| compound | symmetry | system | expt. | method | remark | result |
|---|---|---|---|---|---|---|
| Cs$_2$TlAlCl$_6$ (cesium thallium aluminum chloride) | Fm-3m, cubic | -1.5% biaxial strain in the (111) plane | - | TASK | doubtful | mean electron effective mass 0.46 electron masses |
| MnP-type PW | Pnma, orthorhombic | +1.5% uniaxial strain along [010] | unstrained PW (Pnma): volume = 14.39 Å³/atom (diffraction) | r²SCAN | - | volume 14.7 Å³ per atom |
| HfNbSiGe | P21/m | - | - | r²SCAN | - | density 9.243 g/cm³; mean distance to the nearest neighbour 2.568 Å; lattice constant a 5.166 Å; lattice constant b 3.732 Å; lattice constant c 7.381 Å; β of the conventional cell 110.0 ° |
| Ta4P5 | I4/m | - | - | PBEsol | - | volume 16.5 Å³ per atom |
| C$_2$H$_6$Hg$_2$O$_6$Se$_2$ | C2/c, monoclinic | at 6 GPa | - | RS-DDH | - | calculated smallest direct gap 3.944 eV |
| CsKIn$_2$O$_2$ (cesium potassium indium oxide) | Cm, monoclinic | - | - | MS-PBEl | - | hole mass (harmonic mean over directions) 1.132 m_e |
| Cu$_2$ZnGa$_2$S$_5$ (copper zinc gallium sulfide) | Cm, monoclinic | +2.4% biaxial strain in the (010) plane | - | SevenNet-l3i5 (machine-learned potential) | - | volume 19.9 Å³ per atom |
| HfIrSb (hafnium iridium antimonide) | P4$_2$/mmc, tetragonal | - | - | LDA | - | calculated band gap 0.00 eV |
| C$_5$H$_{10}$N$_{10}$O$_2$ | P-1, triclinic | at 0.5 GPa | - | rVV10 | doubtful: the cell isn't fully relaxed | calculated band gap 3.00 eV |
| Fr$_3$RbCu$_4$ intermetallic | Pmmm, orthorhombic | - | - | HSE06 | - | lowest optical phonon at the zone centre (negative if imaginary) 20.75 cm⁻¹ |
| Mo$_2$GaSi (molybdenum gallium silicide) | P6$_3$/mmc, hexagonal | - | - | MS-PBEl | - | density of states within about 0.2 eV of the Fermi level 0.522 states/eV per atom |
| HfTaGaC (hafnium tantalum gallium carbide) | P-3m1, trigonal | - | - | PET-MAD-S 1.6 (machine-learned potential) | - | bulk modulus 161 GPa |